Computed values

Task: estimate the PBEsol+D3(BJ) result for ordered Na0.75Li0.25S (P3m1, No. 156) ((0001)-plane biaxial strain: +2%).
Answer: atomic volume 19.9 Å^3/atom

Task: estimate the GGA-PBE result for monoclinic ZrO2 (P2_1/c, No. 14) ((001)-plane biaxial strain: +0.75%).
Answer: lattice parameter a 5.230 Å, unit-cell edge length b 5.285 Å, lattice constant c 5.348 Å, density ρ 5.622 g/cm3, avg. NN distance rNN 2.107 Å and minimum first-shell distance around Zr 2.073 Å
Measurements on ZrO2 (P21/c) find a = 5.151, b = 5.212, c = 5.317 Å (high-resolution neutron powder diffraction, on the paper's own axes). Measurements on unstrained ZrO2 (monoclinic baddeleyite, P21/c) find a density of 5850 kg/m³ (298 K).

Q: What does GGA-PBEsol give for Lu2La2N3F3 (Pm, No. 6) (+2% biaxial strain in (001), no Poisson relaxation)?
A: The CBM effective mass is 0.72 m_0.

Task: estimate the GGA-PBEsol result for matlockite-type BaFBr (uniaxial [110] strain of +2.4%) (remark: without LO-TO splitting).
Answer: highest Γ-point phonon frequency 259 cm⁻¹

Task: estimate the HSE result for wurtzite AlP ([11-20]–[0001] shear strain: +3.38%).
Answer: theoretical minimum vertical band gap 3.214 eV
In experiments on unstrained AlP (F-43m), the smallest direct gap is 3.6 eV (298 K).

Q: What does r²SCAN give for Ag3Ni2Sr (P6/mmm, No. 191) (+1% biaxial strain in (0001), no Poisson relaxation) (remark: doubtful)?
A: The electronic DOS in a window of about ±0.2 eV centered on the Fermi energy is 0.520 states/eV per atom.

Q: What does GGA-PBE give for NbTiBa2O6 (Fm-3m, No. 225)?
A: The bulk elastic modulus is 163 GPa.

Q: What does PET-MAD-S 1.6 (machine-learned potential) give for WTi (Cmmm, No. 65) (uniaxial [001] strain of +2.4%) (remark: without LO-TO splitting)?
A: The highest Γ-point phonon frequency is 217 cm⁻¹.